DFT results

DFT (PBEsol) run on bcc Ba finished: bulk modulus B0 = 9 GPa; vs lab value: bulk modulus 10 GPa
DFT (PBEsol) run on orthorhombic Fe1 H1 O2 (space group Pmn21) finished: cell length a = 2.778 Å, lattice parameter b = 4.203 Å, lattice parameter c = 4.694 Å, density = 5.385 g/cm³, mean nearest-neighbour (NN) spacing = 1.353 Å; vs lab value: Fe1 H1 O2 (δ', feroxyhyte): density 4.2 g/cm³
PBE+SOC run on rhombohedral F1 N1 Pb1 Sr1 (space group R3m) finished: heat of formation = -1.58 eV atom⁻¹
r2SCAN meta-GGA run on KIn2CSb (space group P4mm) finished: heat of formation = 0.41 eV atom⁻¹
MACE-MPA-0 (machine-learned potential) run on rhombohedral S3 Se1 Te1 Zn5 (space group R3m) finished: stiffness matrix element C44 = 20.10 GPa, VRH Poisson's ratio = 0.313, speed of sound (longitudinal, polycrystalline) = 4.401 km/s, shear sound speed (polycrystalline) = 2.295 km/s, Debye temperature from elastic wave velocities = 270.2 K
PET-OMat-S (machine-learned potential) run on B2 RuAl (space group Pm-3m) finished: arithmetic mean of the Voigt and Reuss shear moduli = 95.85 GPa, E_VRH = 247.1 GPa, stiffness matrix element C11 = 282.3 GPa, stiffness matrix element C12 = 151.2 GPa, stiffness matrix element C44 = 123.6 GPa, VRH Poisson's ratio = 0.289; vs lab value: shear modulus 106 GPa (polycrystal, experimental column of Table 8), Young's modulus 267 GPa, Poisson's ratio 0.28 (polycrystal, experimental column of Table 8)
r2SCAN+rVV10 run on trigonal Hf3 Se2 Te6 Ti1 (space group P3m1) (remark: doubtful: it includes the strain energy of another functional's geometry) finished: heat of formation = -0.90 eV atom⁻¹
DFT-LDA run on orthorhombic Te2 Zr1 (space group Cmce) finished: heat of formation = -0.92 eV atom⁻¹; vs lab value: Te2 Zr1 (P-3m1): formation enthalpy -294.1 kJ/mol (powder, 298.15 K, fluorine combustion calorimetry)
HSE06@PBE run on tetragonal Ge1 O2 Sn1 (space group P4mm) finished: calculated bandgap = 1.64 eV
DFT (PBE) run on trigonal Mo1 S1 Se3 V1 (space group P3m1), +2% biaxial strain in the (0001) plane finished: average DOS within approximately ±0.2 eV of the Fermi level = 0.326 states/eV per atom, spin polarisation near the Fermi level = -53.79 %, maximum site-projected spin moment = 0.695 μB
GLLB-SC run on Mo1 S4 W1, free-standing 2D crystal finished: directionally averaged hole effective mass (harmonic mean) = 0.477 mₑ
WC run on Mo2 S4 Se1 Te1 W1, free-standing 2D crystal, +3% biaxial strain in its plane finished: calculated bandgap = 1.12 eV
DFT (PBEsol) run on PdNi3Si4 (space group Pm), +1.5% biaxial strain in the (001) plane finished: V/N = 12.7 Å3/atom
PET-OMat-S (machine-learned potential) run on orthorhombic Co5 Pd1 (space group Amm2), +3% biaxial strain in the (001) plane, other dimensions held finished: E_strain = 26.22 meV/atom, mean biaxial stress (tension positive) = 11.24 GPa
r2SCAN meta-GGA run on orthorhombic O6 Si2 Ti1 (space group C222) finished: calculated direct gap Eg,dir = 4.628 eV
CHGNet 0.3.0 (machine-learned potential) run on rhombohedral Bi1 Fe2 O6 Ti1 (space group R3), -2% biaxial strain in the (11-20) plane finished: E_strain = 4.673 meV/atom, mean biaxial stress (tension positive) = -2.982 GPa